tetragonal GaCs$_{2}$H$_{4}$F (space group P4/mmm); DFT (PBEsol); S-wave velocity of the polycrystalline material: 1.849 km s⁻¹; Debye temperature (elastic): 226.6 K
magnesium metagermanate ilmenite, ordered R$\bar{3}$ structure with 25% unlike-atom pairs; rigid-ion Morse (force field); average volume per atom: 9.9 Å^3/atom; vs experimental value: MgGeO3 (R-3): volume 9.67 Å³/atom (diffraction)
CuCl$_{2}$ (copper(II) chloride), two-dimensional (2D) nanosheet, ΔL/L$_{0}$ = +2.4% along the in-plane direction orthogonal to a shortest lattice vector, other dimensions clamped; r²SCAN+D4; E$_{vac}$ − E$_{VBM}$: 7.11 eV
orthorhombic Fe$_{5}$Cr$_{3}$ (space group Cmmm), under biaxial strain of -1% in the (001) plane; PBEsol+DMFT; max. long-lived d moment (PM state): 0.529 μ_B; largest instantaneous d-shell moment m$_{inst}$: 1.997 μ_B; m*/m$_{band}$: 1.660
tetragonal AlFeSc$_{2}$C (space group P4/mmm); DFT-LDA; calculated E$_{g}$: 0.00 eV
monoclinic Tl$_{3}$Na$_{2}$RbI$_{6}$ (space group C2/m); r2SCAN meta-GGA; ΔH$_{f}$: -1.26 eV atom⁻¹
Co2Al5 (space group P63/mmc), +0.8% biaxial strain in the (11-20) plane; r2SCAN meta-GGA; average volume per atom: 13.6 Å^3/atom; vs experimental value: unstrained Co2Al5 (P63/mmc): volume 13.67 Å³/atom (diffraction)
tetragonal HfLi$_{2}$BaSe$_{4}$ (space group I$\bar{4}$2m); HSE06 hybrid DFT; calculated direct band gap: 3.460 eV